{"compound": "Ag1 O1 Rb1", "space_group": "I4/mmm", "system": "(100)-plane biaxial strain: -1%", "method": "r2SCAN", "remark": "doubtful", "direction-averaged hole mass m_h (harmonic mean) [m_0]": 3.934}
{"compound": "rock-salt VN", "space_group": "Fm-3m", "method": "PBE", "remark": "doubtful", "C11 [GPa]": 612.5, "Poisson's ratio (Voigt–Reuss–Hill average)": 0.282, "speed of sound (longitudinal, polycrystalline) [km/s]": 9.277, "experiment": "VN (Fm-3m): C11 533 GPa (film, line-focus acoustic microscopy), Poisson's ratio 0.256 (film, VRH average of measured elastic constants)"}
{"compound": "Mo2NbW2C5", "space_group": "R-3m", "system": "at 10 GPa", "method": "MS2", "cell volume per atom [Å3/atom]": 10.2}
{"compound": "Cr1 O6 W1", "space_group": "P4mm", "method": "PBE+U", "calculated band gap [eV]": 0.00}
{"compound": "Si1 Te1 Ti1", "system": "isolated sheet, using the ZrSiTe cell parameters", "method": "PBEsol", "lowest Γ-point phonon frequency excluding acoustic modes (imaginary reported as negative) [cm-1]": 67.85}
{"compound": "Li2Sr", "space_group": "Fd-3m", "method": "r2SCAN", "cell volume per atom [Å3/atom]": 33.3}
{"compound": "Zn2SSe", "space_group": "P3m1", "system": "+3% biaxial strain in the (0001) plane", "method": "HSE06@PBE", "calculated band gap [eV]": 2.50}
{"compound": "Mo1 Te2", "system": "isolated sheet", "method": "PBEsol", "electron affinity [eV]": 3.73}
{"compound": "O3 Pb1 Ti1", "space_group": "Amm2", "system": "(001)-plane biaxial strain: -2%", "method": "PBE", "maximum first-shell bond length around titanium [Å]": 1.949, "perpendicular strain ε_⊥ along the (001) normal [%]": 1.557}
{"compound": "Suzuki phase Na6CdCl8", "method": "LDA", "remark": "doubtful: it includes the strain energy of another functional's geometry", "E_form [eV per atom]": -1.83}
{"compound": "Bi1 Cu3 In1 Pd1", "space_group": "P-6m2", "system": "under an applied pressure of 2 GPa", "method": "PBE", "calculated band gap [eV]": 0.00}
{"compound": "L10 FeNi", "space_group": "P4/mmm", "system": "(001)-plane biaxial strain: +2%", "method": "PBEsol", "density of states N(E) averaged over approximately E_F ± 0.2 eV [states/eV per atom]": 0.653, "mean Fermi speed [10⁵ m/s]": 4.518, "spin polarisation near the Fermi level [%]": -45.57, "largest local spin magnetic moment μ_spin [μ_B]": 2.588, "ΔE vs. the undeformed cell [meV per atom]": 7.255, "mean in-plane stress σ_∥ (positive = tensile) [GPa]": 5.326, "experiment": "unstrained Fe0.5Ni0.5 (alloy, Fm-3m): ordered moment 2.54 μB (single crystal, for Fe, 300 K, disordered, neutron scattering)"}
{"compound": "Al1 B7 N8", "space_group": "P-6m2", "system": "under an applied pressure of 2 GPa", "method": "r²SCAN+D3(BJ)", "cell volume per atom [Å3/atom]": 9.3}
{"compound": "S2 Se2 V1 W1", "space_group": "P3m1", "method": "PBE+D3(BJ)", "density ρ [g/cm^3]": 6.939, "mean nearest-neighbour distance [Å]": 2.417, "lattice parameter a [Å]": 3.220, "c lattice constant [Å]": 12.17, "⟨d⟩ from the W site to its 6 NNs [Å]": 2.471}
{"compound": "Ge1 O5 W1", "space_group": "I4mm", "method": "PBE", "lowest Γ-point phonon frequency excluding acoustic modes (imaginary reported as negative) [cm-1]": -178.3}
{"compound": "As4 Cr1 Hf1", "space_group": "Cm", "system": "using the HfMoAs4 cell parameters", "method": "PBEsol", "mean nearest-neighbour distance [Å]": 2.592, "⟨d⟩ from the Cr site to its 11 NNs [Å]": 2.773}
{"compound": "Al2 As1 In6 N7", "space_group": "Cm", "method": "PBE", "density of states N(E) averaged over approximately E_F ± 0.4 eV [states/eV per atom]": 0.059}
{"compound": "In1 N3 Sc1 Y1", "space_group": "P-3m1", "system": "+3% biaxial strain in (0001), no Poisson relaxation", "method": "PBE", "remark": "doubtful", "ΔE vs. the undeformed cell [meV per atom]": 28.60}
{"compound": "Cr3 O8 W1", "space_group": "Cmmm", "method": "PBE", "magnetic moment [μ_B/atom]": 0.66}
{"compound": "ScGe2SbTe5", "space_group": "P3m1", "system": "at 1 GPa", "method": "rev-vdW-DF2", "volumetric change [%]": -2.143}
{"compound": "Al1 Fe1 O3", "space_group": "R32", "method": "PBE", "remark": "not the ground state; doubtful: it includes the strain energy of another functional's geometry", "E_form [eV per atom]": -2.07}
{"compound": "Al1 As3 Ga2", "space_group": "I-4m2", "method": "PET-OMAD-S (machine-learned potential)", "G_VRH [GPa]": 36.73, "VRH Young's modulus [GPa]": 92.65, "Poisson's ratio (Voigt–Reuss–Hill average)": 0.261, "estimated Vickers hardness (empirical correlation) [GPa]": 5.546, "speed of sound (longitudinal, polycrystalline) [km/s]": 4.892, "transverse sound velocity v_t of the polycrystalline aggregate [km/s]": 2.781}
{"compound": "Co2 Cu1 Pd1", "space_group": "P4mm", "method": "SevenNet-0 (machine-learned potential)", "C44 [GPa]": 88.56, "Poisson's ratio (Voigt–Reuss–Hill average)": 0.341, "speed of sound (longitudinal, polycrystalline) [km/s]": 4.719, "transverse sound velocity v_t of the polycrystalline aggregate [km/s]": 2.316, "Debye temperature Θ_D from the average sound velocity [K]": 335.5}
{"compound": "FePt2Pd", "space_group": "Pmmm", "method": "PBEsol", "cell volume per atom [Å3/atom]": 14.1}
{"compound": "Mo1 Se2", "system": "isolated sheet", "method": "HSEsol", "electron affinity [eV]": 3.65}
{"compound": "2H-WSe2", "space_group": "P63/mmc", "method": "PET-OMat-S+D3(BJ) (machine-learned potential)", "cell volume per atom [Å3/atom]": 20.0, "experiment": "volume 20.15 Å³/atom (diffraction)"}
{"compound": "Pb2 S1 Te1", "space_group": "P-4m2", "method": "PBE", "cell volume per atom [Å3/atom]": 42.3}
{"compound": "Fe2Co2Ni", "space_group": "R3m", "system": "-1.5% uniaxial strain along [11-20]", "method": "PBEsol", "calculated band gap [eV]": 0.00}
{"compound": "La2Ag4MgIn", "space_group": "P4/mmm", "method": "r²SCAN+rVV10", "remark": "doubtful: it includes the strain energy of another functional's geometry", "E_form [eV per atom]": -0.32}
{"compound": "Ge3 Si1", "space_group": "R3m", "method": "rev-vdW-DF2", "cell volume per atom [Å3/atom]": 23.0}
{"compound": "Ge2 O6 Ti1", "space_group": "C2", "system": "(001)-plane biaxial strain: +0.75%", "method": "PET-MAD-S 1.6 (machine-learned potential)", "cell volume per atom [Å3/atom]": 15.4}
{"compound": "Cd2 Se1 Te1", "space_group": "R3m", "method": "PBE", "density ρ [g/cm^3]": 5.440, "mean nearest-neighbour distance [Å]": 2.730, "lattice parameter a [Å]": 4.533, "c lattice constant [Å]": 22.20, "⟨d⟩ from the Cd site to its 4 NNs [Å]": 2.778}